First-principles data

ordered MgP₀.₅As₁.₅ [#36] by HSE → calculated minimum vertical band gap 1.543 eV, hole effective mass (harmonic mean over directions) 0.248 m_e
ordered In₀.₂₅Al₀.₇₅P [#38], biaxial ε∥ = -2%, (100) plane by GW (G0W0 from LDA) → calculated minimum vertical band gap 2.086 eV
C₁₈H₁₄O₂S₂ [#2], at a pressure of 4 GPa by r2SCAN+D3(BJ)-ATM → calculated minimum vertical band gap 1.052 eV
LaNa₂BiS₄ [#2] by HSE → calculated minimum vertical band gap 3.401 eV
RbNbS3 [Amm2], on the lattice of KNbS3 by HSE → calculated minimum vertical band gap 1.615 eV
AgAlS₂ [#156], +1.5% [11̄00]/[0001] shear strain by HSE → calculated minimum vertical band gap 2.945 eV, hole effective mass (harmonic mean over directions) 0.659 m_e, energy difference ΔE with respect to the unstrained lattice 0.289 meV/atom, τ 0.337 GPa [observed: unstrained AgAlS2 (I-42d): band gap = 3.13 eV (single crystal, room-temperature gap)]
ordered Sn₀.₂₅Ge₀.₇₅O₂ [#12] by GLLB-SC → calculated minimum vertical band gap 3.219 eV
Zn₇S₃Te₄ [#160] by GGA-PBEsol → calculated minimum vertical band gap 0.257 eV
SrAgTeCl [P4/nmm] by r2SCAN0 → calculated minimum vertical band gap 3.299 eV
InVO₄ [#63], biaxial ε∥ = +1%, (001) plane by DD-r2SCANH → calculated minimum vertical band gap 6.054 eV
ordered CdSe₀.₂₅Te₀.₇₅ [#156], fixed Cd₄STe₃ cell by HSE → calculated minimum vertical band gap 1.258 eV
β-CuCNS [#186], -1.5% axial strain in the [112̄0] direction by HSE → calculated minimum vertical band gap 3.553 eV, energy difference ΔE with respect to the unstrained lattice 0.451 meV/atom, σ_uniaxial (tensile > 0) -0.489 GPa [observed: CuCNS (rhombohedral beta-CuCNS, R3m): smallest direct gap = 3.84 eV (film, UV-vis absorption)]
anatase TiO₂ [#141], +1.12% [001]/[100] shear strain by HSE → calculated minimum vertical band gap 4.022 eV, hole effective mass (harmonic mean over directions) 1.414 m_e, energy difference ΔE with respect to the unstrained lattice 0.233 meV/atom, τ 0.583 GPa [observed: unstrained TiO2 (anatase, I41/amd): smallest direct gap = 3.5 eV, hole mass = 0.8 m_e (298 K)]
tetragonal ZrO₂, +2.25% [100]/[001] shear strain by HSE → calculated minimum vertical band gap 5.839 eV, energy difference ΔE with respect to the unstrained lattice 0.526 meV/atom, τ 0.664 GPa [observed: ZrO2 (tetragonal, P42/nmc): smallest direct gap = 5.87 eV (film, nanostructure, 5 nm layers in Al2O3 nanolaminate, Al2O3 absorption subtracted, optical transmission and reflection)]
SrHOCl [#186], biaxial ε∥ = +0.75%, (112̄0) plane by GGA-PBEsol → calculated minimum vertical band gap 4.942 eV
C₂₈H₃₀O₂S₂ [#2], at a pressure of 1.5 GPa by rVV10 (remark: doubtful: the cell isn't fully relaxed) → calculated minimum vertical band gap 0.625 eV
CaLa₂SiO₆ [#148] by HSE → calculated minimum vertical band gap 6.502 eV, shear modulus (VRH average) 59.51 GPa, Young's modulus (Voigt–Reuss–Hill average) 158.2 GPa, stiffness matrix element C11 258.5 GPa, stiffness matrix element C12 103.2 GPa, stiffness matrix element C13 98.77 GPa
ordered Ga₀.₆₂₅Al₀.₃₇₅As [#160], R3m ordered phase, 12% dissimilar pairs by WC → calculated minimum vertical band gap 0.805 eV
B1 RbF, -1% axial strain in the [110] direction by GW (G0W0 from PBEsol) → calculated minimum vertical band gap 9.193 eV [observed: unstrained RbF (NaCl structure, Fm-3m): band gap = 10.3 eV]
Ti₃Pt₃Ge₂Si [#44], biaxial ε∥ = +1.6%, (001) plane by SCAN → calculated minimum vertical band gap 1.322 eV
Al2B2P3As [P3m1] by HSE → calculated minimum vertical band gap 1.077 eV
C2As2F12N2Te4 [P21/c], at 3 GPa by r2SCAN+D4 → calculated minimum vertical band gap 1.565 eV
In2Ga5As5Sb2 [R3m], at 2 GPa by HSE → calculated minimum vertical band gap 0.315 eV
CO₂ [#60] by HSE06+D3 → calculated minimum vertical band gap 8.348 eV